Calculated properties

B4NP2Sb (Pm) | DFT (PBEsol) | density of states within about 0.2 eV of the Fermi energy: 0.082 states/eV per atom
neptunium dihydride (Fm-3m), (001) in-plane biaxial strain of +2.4%, no out-of-plane cell relaxation | r2SCAN+SOC (remark: not the ground state) | density of states within about 0.2 eV of the Fermi energy: 1.027 states/eV per atom | maximum atom-resolved spin moment: 3.392 μ_B | magnitude of the largest atomic orbital magnetic moment: 1.570 μ_B
LaAgAuGa2 (P4/nmm) | rVV10 | density of states within about 0.2 eV of the Fermi energy: 0.640 states/eV per atom | G_VRH: 20.96 GPa | Hill Young's modulus E_H: 57.57 GPa | c11: 109.3 GPa | c12: 44.09 GPa | c13: 72.03 GPa
Sn3S4Te2 (P3m1) | rev-vdW-DF2 | density of states within about 0.2 eV of the Fermi energy: 0.371 states/eV per atom
ordered Ti2In0.5Ga0.5C (R-3m), in the Hf4InGaC2 lattice | HSE06 hybrid DFT | density of states within about 0.2 eV of the Fermi energy: 0.300 states/eV per atom
ordered Ta0.5Nb0.5Mo4 (P4/m), biaxially strained by -0.5% in the (100) plane | r2SCAN meta-GGA | density of states within about 0.2 eV of the Fermi energy: 0.464 states/eV per atom | strain-induced change in total energy: 1.032 meV per atom | direction-averaged in-plane stress σ_ip (positive for tension): -2.119 GPa
L12 NbCo3, uniaxial [001] strain of +0.8% | SCAN | density of states within about 0.2 eV of the Fermi energy: 0.699 states/eV per atom | Fermi velocity averaged over the Fermi surface: 3.032 10⁵ m/s
Sn2InTe4 (P2/m) | DFT (PBEsol) | density of states within about 0.2 eV of the Fermi energy: 0.366 states/eV per atom | G_VRH: 19.01 GPa | Hill Young's modulus E_H: 48.38 GPa | ν (Hill average): 0.272 | longitudinal wave velocity of the polycrystalline aggregate: 3.071 km s⁻¹ | speed of sound (shear waves, polycrystal): 1.718 km s⁻¹
BaMn2Ge2 (I4/mmm), biaxially strained by -2% in the (001) plane | r2SCAN meta-GGA | density of states within about 0.2 eV of the Fermi energy: 0.646 states/eV per atom | spin polarisation near the Fermi level: -16.81 % | maximum atom-resolved spin moment: 2.786 μ_B; vs experimental value: unstrained BaMn2Ge2 (I4/mmm): ordered moment = 3.6 μB (for Mn, roughly, at 2 K, by neutron diffraction)
chromous sulfide (P6_3/mmc) | DFT (PBEsol) (remark: not the ground state) | density of states within about 0.2 eV of the Fermi energy: 0.731 states/eV per atom | Fermi velocity averaged over the Fermi surface: 3.170 10⁵ m/s | spin polarisation near the Fermi level: -0.66 % | G_VRH: 75.92 GPa | Hill Young's modulus E_H: 178.7 GPa | c11: 153.5 GPa
Ti2Co3NiSi4 (C222) | r2SCAN meta-GGA | density of states within about 0.2 eV of the Fermi energy: 0.597 states/eV per atom | G_VRH: 95.06 GPa | Hill Young's modulus E_H: 244.7 GPa | ν (Hill average): 0.287 | longitudinal wave velocity of the polycrystalline aggregate: 7.377 km s⁻¹ | speed of sound (shear waves, polycrystal): 4.030 km s⁻¹
AlB2-type titanium diboride (P6/mmm), uniaxial ε_[11-20] = +3.6%, ε_⊥ = 0 | rSCAN | density of states within about 0.2 eV of the Fermi energy: 0.133 states/eV per atom